{"compound": "Ge2AsP", "space_group": "Cm", "method": "PBE+D3(BJ)", "mean layer spacing [Å]": 6.211}
{"compound": "Ge11Si3", "space_group": "P1", "system": "neutral v_Ge (site 1 of 11), Si-rich case, periodic cell with 42 atoms", "method": "SevenNet-l3i5 (machine-learned potential)", "ΔEf [eV]": 2.13}
{"compound": "NaYS2(11-20)", "space_group": "R-3m", "system": "slab thickness = 5.9 Å", "method": "rSCAN", "calculated band gap [eV]": 2.01, "experiment": "NaYS2 (R-3m): band gap = 4.01 eV (doped, band edge in photoluminescence excitation)"}
{"compound": "Zr(0 0 1)", "space_group": "Fm-3m", "system": "slab thickness = 9.1 Å", "method": "LDA", "D(E) averaged from about 0.2 eV below to about 0.2 eV above EF [states/eV per atom]": 1.941}
{"compound": "RbScO2", "space_group": "P63/mmc", "system": "Ca substituting for Sc, under -4.5% of biaxial strain in the (0001) plane, 12.5% Ca", "method": "r²SCAN", "remark": "doubtful", "total spin moment ms of the cell [μB]": 0.000, "maximum site-projected spin moment [μB]": 0.000}
{"compound": "Y3In3AlGaN8", "space_group": "Cm", "method": "SevenNet-0+D3(BJ) (machine-learned potential)", "formation enthalpy [eV/atom]": -0.80}
{"compound": "zinc-blende GaP", "space_group": "F-43m", "method": "PBE", "G_VRH [GPa]": 49.13, "E_Hill [GPa]": 122.1, "elastic stiffness coefficient c11 [GPa]": 125.3, "elastic stiffness coefficient c12 [GPa]": 55.90, "elastic stiffness coefficient c44 [GPa]": 62.02, "polycrystalline Poisson's ratio ν (Hill average)": 0.242, "experiment": "shear modulus = 56.5 GPa, Young's modulus = 140 GPa, C11 = 141.2 GPa (single crystal, 300 K), C12 = 62.5 GPa (cubic, single crystal), C44 = 70.33 GPa (single crystal, 300 K), Poisson's ratio = 0.244 (isotropic average of measured elastic constants)"}
{"compound": "BaSrHf2O6", "space_group": "Cmmm", "method": "PBE", "remark": "doubtful", "harmonic mean of the directional hole effective masses [m₀]": 1.348}
{"compound": "Cd3ZnSe2Te2", "space_group": "Cm", "method": "Stillinger-Weber (force field)", "atomic volume [Å³/atom]": 29.3}
{"compound": "orthorhombic MgSiO3 perovskite", "method": "PBE", "calculated lowest direct bandgap [eV]": 5.780, "experiment": "MgSiO3 (enstatite, Pbca): band gap = 8.8 eV (300 K, normal-incidence specular reflectance)"}
{"compound": "ReMoO6", "space_group": "P4/nmm", "method": "r2SCAN+SOC", "D(E) averaged from about 0.4 eV below to about 0.4 eV above EF [states/eV per atom]": 0.173}
{"compound": "2H-WTe2", "system": "nanosheet, 3-layer slab", "method": "r²SCAN", "calculated band gap [eV]": 1.03, "experiment": "WTe2 (1T', 6-layer polytype): band gap = 0.06 eV (quantum spin Hall monolayer on bilayer graphene/6H-SiC, scanning tunneling spectroscopy)"}